First-principles data

Q: What does MEAM (force field) give for β-Zr [Im-3m, no. 229] (remark: doubtful: the cell is unstable against strain in DFT)?
A: The bulk modulus K is 101 GPa.
As measured, Zr (P63/mmc) has a bulk modulus of 94.7 GPa (300 K, isothermal).

Task: estimate the MACE-MPA-0 (machine-learned potential) result for InGa2AlP4 [Amm2] (-2% biaxial strain in the (100) plane).
Answer: V/N 22 Å³/atom

Task: estimate the LDA result for hexagonal WC.
Answer: density of states at the Fermi energy 0.146 states/eV per atom

Task: estimate the r2SCAN result for GaVC2 [P3m1, no. 156] (+2.4% biaxial strain in the (0001) plane).
Answer: near-Fermi-level density of states (DOS, window half-width ≈ 0.2 eV) 0.276 states/eV per atom

Q: What does PET-OMat-S+D3(BJ) (machine-learned potential) give for Ga2AsSb [P3m1]?
A: The bulk modulus K is 57 GPa.

Task: estimate the PBEsol result for PbHfO3 [I4/m] (+3% biaxial strain in the (001) plane).
Answer: V/N 17 Å³/atom
Experiment gives unstrained PbHfO3 (Pbam) a volume of 14.12 Å³/atom (diffraction).

Q: What does PBE give for AgSbS2 [R-3m, no. 166]?
A: The heat of formation is -0.1 eV per atom.
When AgSbS2 (phase not stated) is measured, the formation enthalpy is -103 kJ/mol (298 K, EMF).

Task: estimate the PBE result for a freestanding sheet of AsSbSe3 (remark: doubtful).
Answer: EA 4.3 eV

Q: What does PBEsol give for Ba2TiSnO6 [P4/mmm] (+1.5% biaxial strain in the (001) plane)?
A: The V/N is 14 Å³/atom.

Q: What does HSE06@PBE give for YAl3B2N6 [P3m1]?
A: The calculated minimum direct band gap is 3.658 eV.

Q: What does GW (G₀W₀@PBE) give for HfGe3O8 [P-42m, no. 111]?
A: The calculated minimum direct band gap is 3.359 eV.

Task: estimate the LAK result for In2Al3As5 [R3m] (+3% biaxial strain in the (0001) plane, other dimensions held).
Answer: hole conductivity effective mass (directional harmonic mean) 0.196 m_0, total energy per atom referenced to zero strain 21.22 meV/atom and mean in-plane normal stress in the tension-positive convention 4.153 GPa

Task: estimate the RPBE+U result for Na3PO4 [I-42m] (on the lattice of Na3VO4).
Answer: effective mass of electrons 0.51 m_0

Task: estimate the PET-OMat-S (machine-learned potential) result for a freestanding sheet of CaCdCl4 (+3% uniaxial strain in its plane, at right angles to a shortest lattice vector) (remark: without LO-TO splitting).
Answer: top zone-centre optical mode 260 cm⁻¹

Q: What does PBEsol give for Cr3SnO8 [C2/m] (at 3 GPa)?
A: The largest Sn–ligand distance in the first coordination shell is 2.050 Å and the relative change in volume ΔV/V_0 is -1.272 %.

Task: estimate the optB86b-vdW result for ordered W0.25Mo0.75Te2 [P-6m2, no. 187] (-3% uniaxial strain along [11-20]).
Answer: total energy per atom referenced to zero strain 9.477 meV/atom and applied uniaxial stress (σ > 0 for tension) -4.127 GPa

Task: estimate the PBEsol result for AgNi [P4/mmm, no. 123] (+2.4% uniaxial strain along [001], other dimensions held).
Answer: mean NN distance 2.688 Å, shortest Ni–X distance (X in the first shell) 2.688 Å and largest Ni–ligand distance in the first coordination shell 2.695 Å

Q: What does PBE give for a sheet of NbSSe (+1% biaxial strain in its plane) (remark: without LO-TO splitting)?
A: The top zone-centre optical mode is 353 cm⁻¹.

Task: estimate the SevenNet-0 (machine-learned potential) result for YSc6InN8 [C2/m, no. 12] (+0.8% uniaxial strain along [001]).
Answer: V/N 12 Å³/atom

Task: estimate the GFN1-xTB (tight binding) result for 4H-Si [P63/mmc, no. 194].
Answer: lowest ω_opt(Γ) (< 0 if imaginary) 76.18 cm⁻¹

Task: estimate the PBE result for cubic KCdF3.
Answer: theoretical density 3.889 g/cm^3, mean NN distance 2.418 Å, unit-cell edge length a 4.465 Å and avg. NN distance at the K site (12 neighbors) 3.158 Å

Q: What does r2SCAN give for Mg14AlSb [P-6m2, no. 187]?
A: The near-Fermi-level density of states (DOS, window half-width ≈ 0.4 eV) is 0.374 states/eV per atom.

Q: What does EAM (force field) give for Pd3Cu [Pmmm, no. 47]?
A: The bulk modulus K is 179 GPa.

Q: What does LAK give for In2AlAs3 [I-4m2, no. 119]?
A: The heat of formation is -0.5 eV per atom.